The (110) facet of orthorhombic ordered Sn₀.₅Si₀.₅O₂ (C222₁) (t_film = 15.3 Å) was studied in PBEsol, where its calculated band gap equals 2.55 eV.
Within HSE06@PBE, rhombohedral InGaO₃ (R-3) is found to have a calculated band gap of 3.35 eV. In experiments on InGaO3 (β-Ga2O3 type, C2/m), the band gap is 3.3 eV (approximate).
A (110)-oriented slab of CdSe (roughly 13 angstroms thick) was studied in HSE06@PBE, where its calculated band gap equals 1.81 eV.
The (0001) facet of trigonal Te (P3₂21) (t_film = 21.8 Å) was studied in PBE, where its calculated band gap equals 0.00 eV. In experiments on bulk Te (P3121), the band gap is 0.33 eV (298 K).
The (11-20) surface of SnSi3 (P3m1) (8.0 Å film, hydrogen-capped) was studied in PBEsol, where its calculated band gap equals 1.46 eV.
orthorhombic ordered Ge₀.₅Sn₀.₅O₂ (Cmmm) was studied in PBEsol, where its calculated band gap equals 0.97 eV.
Within PBEsol, the (100) surface of HfTiGe2Si2 (C2) (4.4 Å film) is found to have a calculated band gap of 0.00 eV.
orthorhombic LiFe₂ZnAs₂ (Pmma) was studied in rVV10, where its calculated band gap equals 0.00 eV.
Within HSE06@PBE, Se (P3121) is found to have a calculated band gap of 0.98 eV. In the lab, it shows a band gap of 1.8 eV (hexagonal selenium, quoted experimental value).
Mg2CdZn3O6 (Cm) was studied in revPBE+D3(BJ), where its calculated band gap equals 1.22 eV.
monoclinic Ag₂Mg₄Ga₂Se₇S (Pm) was studied in HSE06@PBE, where its calculated band gap equals 2.60 eV.
Within PBE, a freestanding sheet of Hf₃ZrSn₄S₈Se₈ is found to have a calculated band gap of 0.00 eV.
Within HSE06@PBE, the (001) facet of monoclinic ZnSnO₃ (C2/m) (t_film = 12.0 Å) is found to have a calculated band gap of 2.95 eV. Measurements on bulk ZnSnO3 (R-3) find an optical gap of 3.7 eV (at an unstated temperature, by optical absorption).
Within r2SCAN, the (110) surface of RuRhAl2 (P4/mmm) (6.3 Å film) is found to have a calculated band gap of 0.00 eV.
Within revPBE, the (10-11) surface of AuAg2 (P-3m1) (9.6 Å film) is found to have a calculated band gap of 0.00 eV.
Within r2SCAN+D3(BJ), a sheet of HfVS4 (C2/m) (2 layers) is found to have a calculated band gap of 0.00 eV.
A sheet of NbOI2 (C2) (2 layers) was studied in HSE06@PBE, where its calculated band gap equals 1.61 eV. In the lab, NbOI2 (C2) shows an optical gap of 1.74 eV (nanostructure, 100 nm, optical absorption).
Within r2SCAN, trigonal Cd₆S₃TeSe₂ (P31m) is found to have a calculated band gap of 0.96 eV.
A sheet of InGaSe2 (Cm) (2 layers) was studied in PBE+D3(BJ), where its calculated band gap equals 1.09 eV.
The (001) facet of CsGaS₂-mC16 (t_film = 11.1 Å) was studied in HSE06, where its calculated band gap equals 3.68 eV.
The (100) facet of orthorhombic WHfO₄ (Pmn2₁) (t_film = 4.6 Å) was studied in PBE (remark: doubtful: the gap is so narrow that the bands may be crossed or inverted), where its calculated band gap equals 0.03 eV.
The (11-20) facet of rhombohedral InGa₂AlSb₄ (R3m) (t_film = 4.4 Å) was studied in r2SCAN+rVV10, where its calculated band gap equals 1.36 eV.
Within HSE06, the (11-20) surface of InGaAlAs3 (P3m1) (8.3 Å film) is found to have a calculated band gap of 1.83 eV.
orthorhombic TaNb₄VN₆ (Amm2) was studied in r2SCAN, where its calculated band gap equals 0.00 eV.
The (100) facet of β-GaAlO₃ (t_film = 5.9 Å) was studied in HSE06@PBE, where its calculated band gap equals 5.00 eV. In experiments on GaAlO3 (alloy, R-3c), the band gap is 6.45 eV (film, XPS energy-loss onset).
Within PBEsol, cubic AlSb is found to have a calculated band gap of 1.13 eV. When it is measured, the band gap is 1.58 eV (sphalerite, 300 K, indirect).
Within PBEsol, orthorhombic Al₂InGaN₃As (Amm2) is found to have a calculated band gap of 0.00 eV.
Within PBE+D3, 4H-SnS₂ is found to have a calculated band gap of 1.00 eV. In the lab, it shows a band gap of 2.22 eV (4-layer polytype, optical absorption).
A freestanding sheet of rhombohedral NiTiCl₆ (R3) (2 layers thick) was studied in PBE, where its calculated band gap equals 1.31 eV.
rhombohedral SnCdTe₂ (R-3m) was studied in PBE, where its calculated band gap equals 0.00 eV.
The (101) facet of tetragonal CuBi₂ (I4/mcm) (t_film = 11.0 Å) was studied in PBE, where its calculated band gap equals 0.00 eV.
A freestanding sheet of Sb₂TaNbS₈ was studied in r2SCAN+D3(BJ)-ATM, where its calculated band gap equals 0.00 eV.